DFT results

r2SCAN run on strontium pyroniobate (space group P-1) (remark: without LO-TO splitting) finished: top optical phonon = 848 cm-1; vs experiment: Sr2Nb2O7 (Cmc21): highest zone-centre phonon 864.9 cm⁻¹ (300 K, Raman scattering)
HSE06 run on BiCa4I5 (space group C2/m) finished: calculated band gap = 2.10 eV
a fit to the RPA's screening (on r2SCAN's bands) run on Ba3Ti3O6(BO3)2 (space group P-62m) finished: inverse range of the screening = 1.39 Å⁻¹
Meep, on r2SCAN+rVV10 run on Pt3Te2 (space group R32) finished: wire-grid extinction ratio at 365 nm = 22.6 dB, wire-grid transmittance at 365 nm = 65 %